First-principles data

| Crystal | Space group | experiment | Theory | Average volume per atom [A^3/atom] |
|---|---|---|---|---|
| NbV₂Mo | P4/mmm | - | r2SCAN | 15.0 |
| C₄H₁₂Cl₂PdS₂ | P2₁/c | volume 11.42 Å³/atom (98 K, diffraction) | r2SCAN+rVV10 | 11.2 |
| TaPd₂Pt₈ | C2/m | - | r2SCAN | 15.4 |
| LiLaRuH₆ | P3m1 | - | r2SCAN | 9.9 |
| Mg₁₄ZnBi | Amm2 | - | r2SCAN | 22.5 |
| Rb₂CaCeS₄ | P2/m | - | r2SCAN+rVV10 | 28.0 |
| C₁₀H₆BrNO₂ | P1̄ | volume 11.86 Å³/atom (122 K, diffraction) | r2SCAN+rVV10 | 11.4 |
| Li2ScO2F | Pmmn | - | r2SCAN | 9.6 |
| RbHI | C2/m | - | r2SCAN+rVV10 | 38.2 |
| AgAu₅ | Cmmm | - | r2SCAN | 17.5 |
| Ba₆PtIn₂O | Fm3̄m | - | r2SCAN | 38.5 |
| Rb₂PdF₄ | P4/mmm | - | r2SCAN | 20.9 |
| Pd₇Bi₂ | P4₂/mnm | - | r2SCAN | 17.0 |
| PbMoP₂O₈ | C2/c | volume 13.36 Å³/atom (diffraction) | r2SCAN+U | 13.6 |
| Sc₃CoNi | Pmmn | - | r2SCAN | 17.7 |
| CoIrGaAl | P4mm | - | r2SCAN | 12.6 |
| SrLa₂SnC | P4/mmm | - | r2SCAN | 29.0 |
| Ni14RuGa | Amm2 | - | r2SCAN | 11.0 |
| Li₂AlF₆ | P4₂/mnm | - | r2SCAN | 9.9 |
| Ni₄Sn | Imma | - | r2SCAN | 12.3 |
| Cu₅Au₂Zn₄ | C2/m | - | r2SCAN | 13.4 |
| CsErMnCl₆ | P312 | - | r2SCAN+U+rVV10 | 33.0 |
| VFe₄Pt₅ | P4/mmm | - | r2SCAN | 13.9 |
| ScNiGaN | P4/nmm | - | r2SCAN | 12.9 |